DFT results

RuCu2 (I4/mmm) by r2SCAN => average volume per atom 12.3 Å^3/atom
chalcopyrite lithium indium sulfide (I-42d) by TM => average volume per atom 22.3 Å^3/atom; vs measured: LiInS2 (Pna21): volume 22.43 Å³/atom (diffraction)
HfSn2PtS8 (C2/m), (100) in-plane biaxial strain of +1.5% by PBEsol => average volume per atom 22.6 Å^3/atom
ordered Mg0.5Cd0.5Sc4Zr (I4/mmm), (110) in-plane biaxial strain of -0.8% by r2SCAN => strain along the (110) plane normal 0.524 %
FeB-type hafnium monosilicide (Pnma) by HISS => electronic DOS in a window of about ±0.4 eV centered on the Fermi energy 0.185 states/eV per atom
ZrRu2Sb (P4/mmm) by PET-MAD-S 1.6 (machine-learned potential) => average volume per atom 16.8 Å^3/atom
rocksalt lead(II) telluride by LDA => theoretical band gap E_g 0.56 eV; vs measured: band gap 0.32 eV (298 K)
ZrIrZnIn (F-43m) by MS-B86bl => average volume per atom 17.3 Å^3/atom
MgAl2Se4 (I422) by PBE0 => theoretical band gap E_g 1.91 eV
NiZn2Si (I4/mmm) by BLYP => formation energy per atom 0.11 eV per atom
Ti2HfSb (P4/mmm) by r2SCAN => average volume per atom 19.2 Å^3/atom
Ru2Co3 (C2/m) by rVV10 => electronic DOS in a window of about ±0.4 eV centered on the Fermi energy 1.310 states/eV per atom, degree of spin polarisation around E_F -29.07 %, maximum local spin moment 1.662 Bohr magnetons
C (carbon) (Fd-3m), sheared by +2.25% between the [001] and [110] axes by r2SCAN+D3(BJ)-ATM => strain energy 5.260 meV/atom, shear stress 13.33 GPa
IrRu3 (P63/mmc) by r2SCAN => formation energy per atom -0.06 eV per atom
Si4C3Ge (I-42m), +1% strain along the [110] axis, no transverse cell relaxation by r2SCAN => strain energy 1.438 meV/atom, longitudinal stress in uniaxial tension (+) or compression (−) 3.724 GPa
LiLa2CuO2Se2 (P-4m2), cell parameters taken from LiLa2CuO2S2 by r2SCAN => static dielectric constant κ 15.1